First-principles data

Formula	Symmetry	Case	Method	Remark	Result	observed
RuFe₄	#69	-	vdW-DF-cx	-	electronic density of states near the Fermi level (within about 0.2 eV) 0.969 states/eV per atom; spin polarization near EF 15.91 %; highest spin magnetic moment among all atomic sites 2.391 μ_B	-
Cd3Al5	P2/m	-	PBEsol	-	electronic density of states near the Fermi level (within about 0.2 eV) 0.383 states/eV per atom	-
ordered Ga₀.₅Al₀.₅Sb	#8	-	AM05	-	electronic density of states near the Fermi level (within about 0.2 eV) 0.386 states/eV per atom	-
ordered Sn₀.₂₅Si₀.₇₅	#156	constrained to the GeSi₃ lattice	LDA	-	electronic density of states near the Fermi level (within about 0.2 eV) 0.108 states/eV per atom	-
AlB2-type HfB2	P6/mmm	+1.6% uniaxial strain along [0001]	r2SCAN	-	electronic density of states near the Fermi level (within about 0.2 eV) 0.096 states/eV per atom; strain-induced change in total energy 3.226 meV per atom; σ_uniaxial (tensile > 0) 6.612 GPa	-
TlBiGe₂N₄	#82	-	SCAN	doubtful	electronic density of states near the Fermi level (within about 0.2 eV) 0.189 states/eV per atom	-
SrFeO2	P4/mmm	+0.8% biaxial strain in the (001) plane	PBE	-	electronic density of states near the Fermi level (within about 0.2 eV) 0.485 states/eV per atom; Fermi-surface average of vF 3.424 10⁵ m/s; spin polarization near EF -64.89 %; highest spin magnetic moment among all atomic sites 2.772 μ_B	SrFeO2 (P4/mmm): ordered moment = 3.6 μB (for Fe, at 10 K, by neutron diffraction, on a powder)
SrCo₂Ge₂	#139	-	MS2	-	electronic density of states near the Fermi level (within about 0.2 eV) 0.304 states/eV per atom	-
MoReS₄	-	2D form	LDA (VWN)	-	electronic density of states near the Fermi level (within about 0.2 eV) 0.552 states/eV per atom	-
hcp ruthenium	-	-3.6% biaxial strain parallel to (112̄0), zero out-of-plane strain	LDA	-	electronic density of states near the Fermi level (within about 0.2 eV) 0.687 states/eV per atom; Fermi-surface average of vF 7.354 10⁵ m/s; strain-induced change in total energy 108.3 meV per atom; average in-plane stress (tensile positive) -40.05 GPa	-
ReWS₂Se₂	#156	-	LDA	-	electronic density of states near the Fermi level (within about 0.2 eV) 0.482 states/eV per atom	-
ZnPbS₂	#99	-	WC	-	electronic density of states near the Fermi level (within about 0.2 eV) 0.151 states/eV per atom; Fermi-surface average of vF 4.787 10⁵ m/s	-
CaSnS3	P4mm	on the lattice of CaTiS3	PBEsol	-	electronic density of states near the Fermi level (within about 0.2 eV) 0.130 states/eV per atom	-
zinc-blende niobium nitride	-	-	PBEsol	-	electronic density of states near the Fermi level (within about 0.2 eV) 0.657 states/eV per atom; Fermi-surface average of vF 3.890 10⁵ m/s; total energy with respect to the NaCl-type structure 332.9 meV per atom	-
ordered Zr₀.₅Ti₀.₅Si₂	#38	(100) in-plane biaxial strain of -3.6%	PBEsol	-	electronic density of states near the Fermi level (within about 0.2 eV) 0.236 states/eV per atom; strain-induced change in total energy 34.31 meV per atom; average in-plane stress (tensile positive) -10.52 GPa	-
GeSiCSn	R3m	+4.5% shear strain between [1-100] and [11-20]	PBE	-	electronic density of states near the Fermi level (within about 0.2 eV) 0.044 states/eV per atom; strain-induced change in total energy 8.287 meV per atom; τ 3.019 GPa	-